Simulation summary

formula  space group  case  functional  remark  result  observed
Ge(110)  -  8.0 Å film, hydrogen-capped  rSCAN  -  ionization potential 4.7 eV  -
Na9Sb2P  #12  Te-on-Sb substitution (TeSb), 1 in 4  DFT-PBEsol  -  lattice constant a 9.033 Å; lattice constant b 15.63 Å; lattice constant c 5.164 Å; mean distance from the doped site to its 14 nearest neighbours 3.492 Å; change in volume per atom 2.037 %  -
SnSi4C5  #160  neutral C-site vacancy (VC) (site 4 of 5), 40-atom cell, from the pure elements  vdW-DF2  doubtful: it includes the strain energy of another functional's geometry  formation energy 3.2 eV  -
BP  #194  freestanding sheet, 3 layers  rev-vdW-DF2  -  cleavage energy 0.4 J/m²  -
Sc2CN(110)  #123  6.9 Å film  DFT-PBE  -  mean distance to the nearest neighbour 2.248 Å; distance between the film's outermost nuclei 4.649 Å; shortest distance between two atoms 2.178 Å  -
CaF2-type CoSi2(111)  -  9.2 Å film  DFT (LDA)  -  work function 5.4 eV  CoSi2 (Fm-3m): work function = 4.62 eV (polycrystal)
Cd2Ag2AsPO8  Amm2  -  HSE06@PBE  -  calculated band gap 2.2 eV  -
kawazulite (Bi2Te2Se)  -  freestanding sheet, 3 layers  PBE+D3(BJ)  -  calculated band gap 0.4 eV  bulk Bi2Te2Se (kawazulite, rhombohedral tetradymite-type, R-3m): band gap = 0.3 eV (single crystal, 295 K, infrared reflectance with Kramers-Kronig analysis)